Formula  Symmetry  Case  Functional  Result  experiment
Pd<sub>3</sub>AuZn<sub>4</sub>  P4/mmm  -  PBEsol  B<sub>0</sub> 160 GPa  -
CoNiCuAl(110) surface  F-43m  film thickness 7.9 Å  r2SCAN  calculated bandgap 0.0 eV  -
ordered PbSe<sub>0.5</sub>Te<sub>0.5</sub>(100) surface  Pmmn  film thickness 8.8 Å  PBEsol  calculated minimum direct band gap 0.739 eV  bulk PbSe0.5Te0.5 (alloy, Fm-3m): band gap 0.3 eV (300 K, optical gap)
Ba2MgPtO6  Fm-3m  Sn substituting for Mg, 1 in 4  r2SCAN+SOC  DOS near E<sub>F</sub> (about ±0.4 eV) 0.468 states/eV per atom  -